Calculated properties

compound, symmetry, system, observed, functional, remark, result
Pd5Zn2Al (100), No. 139, 10.0 Å thick, -, DFT-r2SCAN, -, density of states within about 0.2 eV of the Fermi level 0.335 states/eV per atom
MgScNiCu, F-43m, -, -, TASK, -, density of states within about 0.2 eV of the Fermi level 0.583 states/eV per atom; mean Fermi velocity 6.068 10⁵ m/s
MgSc3Pd2, P4/mmm, "(110) surface, 11.9 Å film", -, SCAN+rVV10, -, density of states within about 0.2 eV of the Fermi level 0.832 states/eV per atom
TiMo3 (110), No. 225, 11.0 Å thick, -, r2SCAN+SOC, doubtful, density of states within about 0.2 eV of the Fermi level 0.849 states/eV per atom
TiNb2Mo, No. 216, -, -, BLYP, -, density of states within about 0.2 eV of the Fermi level 1.531 states/eV per atom; mean Fermi velocity 4.352 10⁵ m/s
Co4Ni, No. 87, -, -, DFT-PBEsol, -, density of states within about 0.2 eV of the Fermi level 1.057 states/eV per atom; spin polarisation near the Fermi level -70.24 %; largest spin moment on one atom 1.614 μB
Mg5Rh6Sn (010), No. 65, 13.1 Å thick, -, HISS, doubtful, density of states within about 0.2 eV of the Fermi level 0.373 states/eV per atom
Ni, Fm-3m, -, "ordered moment = 0.62 μB (for Ni, neutron scattering)", DFT (LDA), -, density of states within about 0.2 eV of the Fermi level 1.702 states/eV per atom; mean Fermi velocity 2.780 10⁵ m/s; spin polarisation near the Fermi level -79.41 %; largest spin moment on one atom 0.622 μB
YbZnPb, -, "(10-10) film, ~8 Å thick, outermost Zn replaced by Li", -, TM, doubtful, density of states within about 0.2 eV of the Fermi level 0.678 states/eV per atom
Ba2Sr6Au, No. 225, -, -, DFT-HSE06, doubtful, density of states within about 0.2 eV of the Fermi level 1.057 states/eV per atom
ZrTa2N (100), No. 129, 9.9 Å thick, -, DFT-PBEsol, -, density of states within about 0.2 eV of the Fermi level 0.688 states/eV per atom
Zr2Ta2WC5 (100), No. 12, 13.8 Å thick, -, r2SCAN+SOC, -, density of states within about 0.2 eV of the Fermi level 0.277 states/eV per atom
CeTeCl (100), No. 129, 4.4 Å thick, -, PBEsol+SOC, -, "density of states within about 0.2 eV of the Fermi level 2.958 states/eV per atom; largest spin moment on one atom 0.923 μB; largest orbital moment on one atom, in size 1.156 μB"
MgYPt2, -, "(110) film, ~7 Å thick, outermost Mg replaced by Cd", -, DFT-HSE06, -, density of states within about 0.2 eV of the Fermi level 0.218 states/eV per atom
Zr2Rh2In (100), No. 127, 11.2 Å thick, -, optB88-vdW, -, density of states within about 0.2 eV of the Fermi level 0.582 states/eV per atom
Hf2Zr3N4 (10-10), No. 164, 8.3 Å thick, -, DFT-HSE06, -, density of states within about 0.2 eV of the Fermi level 0.396 states/eV per atom
Mg5TiIr6, -, "(001) film, film thickness ~13 Å, {110}-oriented with respect to the parent cubic axes", -, DFT-PBEsol, -, density of states within about 0.2 eV of the Fermi level 0.547 states/eV per atom
Y2Pt2Bi (100), No. 127, 7.9 Å thick, -, BEEF-vdW, doubtful, density of states within about 0.2 eV of the Fermi level 0.418 states/eV per atom
V2MoSi (110), No. 40, 7.7 Å thick, -, r2SCAN+D3(BJ), -, density of states within about 0.2 eV of the Fermi level 0.858 states/eV per atom
Co3Ag2Al (100), No. 12, 8.1 Å thick, -, SOGGA, -, density of states within about 0.2 eV of the Fermi level 1.025 states/eV per atom; spin polarisation near the Fermi level -65.29 %; largest spin moment on one atom 1.696 μB
VMo4, No. 12, -, -, r2SCAN+SOC, -, density of states within about 0.2 eV of the Fermi level 0.501 states/eV per atom
Ru5Rh (010), No. 8, 4.0 Å thick, -, DFT-PBEsol, -, density of states within about 0.2 eV of the Fermi level 1.624 states/eV per atom
Sc2IrCo, No. 225, -, -, DFT-r2SCAN, -, density of states within about 0.2 eV of the Fermi level 0.343 states/eV per atom; mean Fermi velocity 5.233 10⁵ m/s; spin polarisation near the Fermi level 12.90 %; largest spin moment on one atom 1.283 μB
Zr4ZnGaC2, No. 187, -, -, DFT (LDA), -, density of states within about 0.2 eV of the Fermi level 0.637 states/eV per atom
Ir5Pt, Cmmm, "(100) surface, 7.7 Å film", -, HSEsol, doubtful, density of states within about 0.2 eV of the Fermi level 1.101 states/eV per atom
TaMoSe4, No. 51, "sheet, 4L", -, OFR2, -, density of states within about 0.2 eV of the Fermi level 0.572 states/eV per atom
MgPd3P, -, "(010) film, ca. 8 Å thick, in the ordered crystal's own setting, outermost Mg sites occupied by Hg", -, DFT-HSE06, -, density of states within about 0.2 eV of the Fermi level 0.401 states/eV per atom
orthorhombic Np, -, -, -, MVS, -, density of states within about 0.2 eV of the Fermi level 1.795 states/eV per atom
YRuO4 (001), No. 14, 10.8 Å thick, -, DFT-r2SCAN, -, density of states within about 0.2 eV of the Fermi level 0.403 states/eV per atom
Zr2S, No. 164, -, -, r2SCAN-L, -, density of states within about 0.2 eV of the Fermi level 0.386 states/eV per atom; mean Fermi velocity 3.691 10⁵ m/s
CoPt3Ni2, No. 12, -, -, rev-vdW-DF2, -, density of states within about 0.2 eV of the Fermi level 1.342 states/eV per atom; spin polarisation near the Fermi level -61.01 %; largest spin moment on one atom 1.839 μB
Fe5Ir (010), No. 65, 4.3 Å thick, -, DFT-r2SCAN, -, density of states within about 0.2 eV of the Fermi level 0.964 states/eV per atom; spin polarisation near the Fermi level -77.05 %; largest spin moment on one atom 3.301 μB